DFT results

With r²SCAN0, we obtain for MnSbSe₂I (C2/m, #12) (moments aligned ferromagnetically) a net moment of 1.00 μB per atom.
Calculations on ScGaAl2N4 (P4mm) (-3% uniaxial strain along [100]) with PBE (remark: doubtful) yield a static permittivity of 43.5.
Calculations on lead germanide (PbGe) (P6₃mc, #186) (same cell size and shape as SnGe) with SevenNet-l3i5 (machine-learned potential) yield a bulk modulus of 98 GPa.
With PBE, we obtain for BaTiO3 (P4mm) (on the lattice of PbTiO3) a bulk modulus of 68 GPa. In experiments on unstrained BaTiO3 (P4mm), the bulk modulus is 174 GPa.
With SevenNet-0 (machine-learned potential), we obtain for Y₂HfGeO₇ (Cm, #8) ([010] axis strained uniaxially by -0.8%) a volume of 15.5 Å³ per atom.
Calculations on lead cadmium sulfide (PbCdS₂) (P3m1, #156) (at a pressure of 3 GPa) with PET-OMat-S (machine-learned potential) yield a volume of 28.8 Å³ per atom.
With PBEsol, we obtain for an atomically thin sheet of tantalum(IV) sulfide (in-plane ε_xx = ε_yy = +1.5%) a work function of 5.99 eV.
With CHGNet 0.3.0 (machine-learned potential), we obtain for anatase titania ([110] axis strained uniaxially by -0.5%) a volume of 11.7 Å³ per atom. Experimentally, unstrained TiO2 (I41/amd) has a volume of 11.36 Å³/atom (diffraction).
Calculations on K2AgNbS4 (Fddd) with PET-MAD-S 1.6 (machine-learned potential) yield an energy of formation of -1.22 eV per atom.
Calculations on HfZrSi2O8 (Amm2) (at 1.5 GPa) with PBE+D3(BJ) yield a lattice constant a of 3.614 Å, a lattice constant b of 6.035 Å, a lattice constant c of 11.85 Å, a density of 5.834 g/cm³, a mean distance to the nearest neighbour of 1.863 Å and a shortest distance from O to its first shell of neighbours of 1.719 Å.
With LDA, we obtain for tetragonal zirconium oxide (at a pressure of 1.5 GPa) a lowest optical phonon at the zone centre (negative if imaginary) of 145.7 cm⁻¹, a mean electronic relative permittivity of 5.605, a long-wavelength refractive index (mean over directions) of 2.367 and a birefringence (extraordinary less ordinary index) of -0.104. Experiment gives ZrO2 (baddeleyite, P21/c) at ambient pressure a size of the birefringence of 0.07 (greatest minus least index). Experiment gives ZrO2 (tetragonal, P42/nmc) a refractive index of 2.05 (film, visible region, approximate). Experiment gives ZrO2 (tetragonal, P42/nmc) at ambient pressure an electronic permittivity of 4.9 (orientation average).
Calculations on intermetallic Pd₈In₃Bi (P6̄m2, #187) with PBEsol (remark: doubtful: it includes the strain energy of another functional's geometry) yield an energy of formation of -0.39 eV per atom.
With PBEsol, we obtain for BiAs (P63mc) an energy of formation of 0.14 eV per atom.
With optB88-vdW, we obtain for wurtzite zinc telluride (P6₃mc, #186) a bulk modulus of 44 GPa. Experiment gives ZnTe (zincblende, F-43m) a bulk modulus of 51 GPa.
With PBEsol, we obtain for intermetallic Au₅Sn (R32, #155) a volume of 17.9 Å³ per atom. In the lab, Au5Sn (R32) shows a volume of 17.88 Å³/atom (diffraction).
Calculations on Ru2GeSi (P21) with rev-vdW-DF2 (remark: doubtful: the gap is so narrow that the bands may be crossed or inverted) yield a computed band gap of 0.12 eV. Experiment gives RuSi0.5Ge0.5 (alloy, P213) a band gap of 0.2 eV (electrical transport).